DFT results

## SiO2 (C2), Al substituting for Si (site 2 of 4), 25% Al
PBE results
lattice constant a: 7.951 Å
b-axis length: 12.62 Å
cell length c: 5.013 Å
mean dopant-site bond length (CN = 4): 1.753 Å
relative variation of the volume per atom: 9.833 %

## pyrite-type palladium diselenide, (110) face, t_film = 4.5 Å
r²SCAN results
remark: doubtful: it includes the strain energy of another functional's geometry
γ_surf: 0.37 J m-2

## δ-molybdenum mononitride (P6_3mc, #186), selenium replacing nitrogen (Se_N) (site 2 of 2), Se doping level: 12.5%
LDA (VWN) results
electronic density of states near the Fermi level (within about 0.4 eV): 0.428 states/eV per atom

## InGaAlAs3 (Imm2, #44), (010) face, t_film = 6.2 Å
PBE results
ionization potential: 5.00 eV

## CuPt-ordered GaAlAs2, (11-20) face, t_film = 14.0 Å
HSE06@PBE results
ionization potential: 5.48 eV

## CuPt-ordered InGaAs2, neutral vacancy on the indium sublattice (V_In), 28-atom simulation cell, with respect to the elemental phases
WC results
remark: doubtful: it includes the strain energy of another functional's geometry
defect formation enthalpy ΔHf: 2.98 eV

## PtPdSi2 (Pmc2_1, #26), at a (010) biaxial strain of +2.4%, indices referred to the ordered structure's axes
LDA results
electronic density of states near the Fermi level (within about 0.4 eV): 0.235 states/eV per atom

## NbMoAl6 (P4/mmm, #123)
PBEsol results
remark: doubtful
electronic density of states near the Fermi level (within about 0.4 eV): 0.387 states/eV per atom

## CSi2N4 (P2_1/m, #11)
r²SCAN results
cell volume per atom: 9.0 Å³/atom

## B1 rubidium bromide, sulfur replacing bromine (S_Br), S doping level: 6.25%
PBEsol results
net spin magnetic moment per cell: 1 μ_B
maximum site-projected spin moment: 0.430 μ_B

## MnCu5 (P2/m, #10)
SevenNet-0 (machine-learned potential) results
lowest zone-centre optic mode frequency (negative when imaginary): 84.91 cm^-1

## Sc2AlBiO6 (R3, #146)
PBEsol results
ΔEf: -2.87 eV per atom

## La4Sc3InO12 (P-1, #2)
PBEsol results
ΔEf: -3.39 eV per atom

## FeCoB2 (Pmc2_1, #26)
MACE-MPA-0 (machine-learned potential) results
ΔEf: -0.37 eV per atom

## InAlAsSb (R3m), (11-20) surface, 4.4 Å film
PBEsol results
computed Eg: 1.45 eV

## cristobalite-type germanium dioxide (P4_12_12, #92)
PET-MAD-S 1.6+D3(BJ) (machine-learned potential) results
cell volume per atom: 14.2 Å³/atom
lab value: GeO2 (P42/mnm): volume 9.21 Å³/atom (diffraction)